DFT results

tetragonal Fe2GePt (I-4m2, tetragonal) by r²SCAN -> ΔH_f -0.1 eV per atom
monoclinic InPt2Sr2 (C2/c, monoclinic) by GGA-PBE -> ΔH_f -0.8 eV per atom
orthorhombic BrMnN (Pmmn, orthorhombic) by r2SCAN+rVV10 -> ΔH_f -0.6 eV per atom
MgHf2Ga2 (P4/mbm) by GGA-PBE -> ΔH_f -0.4 eV per atom
monoclinic Cl6NbRb (C2/c, monoclinic) by GGA-PBE -> ΔH_f -1.5 eV per atom
double perovskite Ca2LuO6Ta by r²SCAN -> ΔH_f -3.5 eV per atom
CsTiCl4 (Cmcm) by r2SCAN+U+rVV10 -> ΔH_f -2.0 eV per atom
tetragonal CrRb3S4 (P-421c, tetragonal) by r²SCAN -> ΔH_f -1.1 eV per atom
monoclinic Br6CsSb (C2/c, monoclinic) by r2SCAN+rVV10 -> ΔH_f -0.9 eV per atom
tetragonal Mg3O8Pt5 (P-4m2, tetragonal) by r²SCAN -> ΔH_f -1.2 eV per atom
tetragonal vanadium(III) oxyfluoride (P42/m, tetragonal) by r2SCAN+U -> ΔH_f -2.8 eV per atom
tetragonal BiTi2 (I4/mmm, tetragonal) by r²SCAN -> ΔH_f -0.2 eV per atom
cubic Mg3Se4Zn (P-43m, cubic) by r2SCANh -> ΔH_f -1.3 eV per atom
rhombohedral Fe2O6S (R3m, rhombohedral) by r2SCAN+U -> ΔH_f -1.6 eV per atom
BiAsTeS2 (P21/c) by r2SCAN+D4 -> ΔH_f -0.2 eV per atom
AlPO4 (P31) by r²SCAN -> ΔH_f -2.9 eV per atom; vs experiment: AlPO4 (P3221): formation enthalpy = -1734 kJ/mol (298.15 K, HF solution calorimetry of Juza et al.)